Simulation summary

With PBEsol+SOC, we obtain for CoGeMn2 (#216) (remark: doubtful) a magnetic moment of 0.7 μB/atom. Experimentally, CoGeMn2 (F-43m) has a saturation moment per atom of 0.7475 μB (polycrystal, 5 K, SQUID).

With PBEsol, we obtain for B2CdGeO6 (#148) (remark: without LO-TO splitting) a highest optical phonon frequency at Γ of 1226 cm^-1.

Calculations on CoRhTaZn (#119) with PBEsol yield a bulk modulus of 235 GPa.

Calculations on Nb6W (#12) with MACE-MPA-0 (machine-learned potential) yield an E_f of 0.0 eV atom⁻¹.